First-principles data

Within PBE0, Ge (space group #139) (remark: doubtful: the run may have ended in a false, metastable or unconverged electronic or spin state) is found to have a calculated band gap of 0.00 eV.

Within LDA, ordered LaGa0.5Al0.5O3 (space group #148) is found to have a volume of 11.0 Å3/atom.

PdAgCu2 (space group #123) (lattice fixed to that of AuAgCu2) was studied in PBE (remark: doubtful: it relaxed to a cell whose proportions differ from the given one's by over 8%), where its DOS within ~0.2 eV of E_F equals 0.266 states/eV per atom and its mean Fermi speed equals 8.529 10⁵ m/s.

Li2PbSiSe4 (space group Pmm2) (at 2 GPa) was studied in PBEsol, where its volume equals 20.0 Å3/atom.

Within LDA, TiAl (space group #187) ((0001) biaxial strain, ε = -1%) is found to have a volume of 15.4 Å3/atom.

Within r2SCAN, Ga5AlSb6 (space group #156) ((11-20) biaxial strain, ε = +0.75%) is found to have a volume of 29.3 Å3/atom.

As measured, TiRu (Pm-3m) has a volume of 14.47 Å³/atom (diffraction). Within LDA, B2 TiRu is found to have a volume of 13.9 Å3/atom.

Mn (space group Fm-3m) was studied in AM05 (remark: doubtful), where its DOS within ~0.2 eV of E_F equals 1.438 states/eV per atom and its mean Fermi speed equals 4.135 10⁵ m/s.

SrBiSbO6 (space group #149) (pressure: 15 GPa) was studied in PBEsol, where its lowest optical phonon frequency at Γ (imaginary shown as negative) equals 59.29 1/cm, its relative permittivity ε_r (electronic contribution, averaged over directions) equals 4.112, its direction-averaged n(0) equals 2.028 and its linear birefringence (e-ray index minus o-ray index) equals -0.220.

Within r2SCAN+rVV10, TaWSe4 (space group P2/m) (remark: doubtful: it includes the strain energy of another functional's geometry) is found to have an enthalpy of formation of -0.61 eV atom⁻¹.

ordered In0.25Ga0.25Al0.5P (space group #160) ((10-10) biaxial strain, ε = +1.5%) was studied in r2SCAN, where its calculated smallest direct gap equals 1.543 eV.

SnZn2SeTe2 (space group #8) was studied in HSE06@PBE, where its calculated band gap equals 0.60 eV.